Within PBEsol, wurtzite ZnSe [P63mc] (+0.5% uniaxial strain along [0001]) (remark: without LO-TO splitting) is found to have a highest zone-center phonon frequency of 215 cm⁻¹. In the lab, unstrained ZnSe (zinc blende, F-43m) shows a highest zone-centre phonon of 205 cm⁻¹ (powder, 300 K, Raman scattering). double perovskite La2CrFeO6 [R-3] was studied in WC (remark: not the ground state), where its density of states within about 0.2 eV of the Fermi level equals 0.580 states/eV per atom, its spin polarisation near the Fermi level equals 12.28 % and its largest spin moment on one atom equals 3.663 μB. Within PBEsol, ordered Ga0.5Al0.5P0.25Sb0.75 [Pm] (+2.25% biaxial strain in the (001) plane) (remark: doubtful: the gap is so narrow that the bands may be crossed or inverted) is found to have a computed smallest direct gap of 0.086 eV. Cr3SiO8 [Pmmm] was studied in PET-OMat-S (machine-learned potential), where its lowest optical phonon at the zone centre (negative if imaginary) equals 131.8 cm⁻¹. Within r2SCAN, Li2InPb [Fm-3m] (+3% biaxial strain in the (001) plane) is found to have a volume of 21.1 Å³ per atom. A free-standing 2D crystal of SnSTe was studied in HSE06+D3(BJ), where its computed band gap equals 0.00 eV. Within RPBE, TiNbN2 [P4/mmm] is found to have a density of states within about 0.2 eV of the Fermi level of 0.498 states/eV per atom. mercury titanate (HgTiO3) [R-3c] was studied in PBE0, where its computed band gap equals 3.62 eV. Cd2V2O7 [C2/m] was studied in PW91, where its volume equals 14.4 Å³ per atom. Experimentally, Cd2V2O7 (P-1) has a volume of 12.79 Å³/atom (296 K, diffraction). Within MACE-MPA-0 (machine-learned potential), CoPt7Ni6 [C2/m] is found to have a shear modulus (Hill average) of 86.70 GPa and a Young's modulus (Hill average) of 230.4 GPa. Within HSE06@PBE, K2BiCPO7 [P21/m] (+4.5% uniaxial strain along [100]) is found to have a computed smallest direct gap of 5.447 eV. Within PBEsol, Ca2AuN [Fm-3m] is found to have a lowest optical phonon at the zone centre (negative if imaginary) of -157.1 cm⁻¹. Within PBE, ordered In0.5Al0.5Sb [R3m] is found to have a shear modulus (Hill average) of 23.61 GPa, a Young's modulus (Hill average) of 59.67 GPa, an elastic constant C11 of 77.37 GPa, an elastic constant C12 of 26.52 GPa and an elastic constant C13 of 22.00 GPa. ordered Mg0.5Cd0.5In2O4 [F-43m] (-3% uniaxial strain along [110], other dimensions held) was studied in PBEsol (remark: doubtful), where its hole mass (harmonic mean over directions) equals 3.687 m_e and its energy relative to the unstrained cell equals 8.971 meV/atom. SrCdPb2S6 [I-42m] was studied in PBEsol, where its formation energy equals -0.43 eV per atom. Within PET-OMat-S (machine-learned potential), TiMoN2 [Cc] (+1.5% biaxial strain in the (100) plane) is found to have an energy relative to the unstrained cell of 8.140 meV/atom and a mean in-plane stress, positive in tension of 8.418 GPa.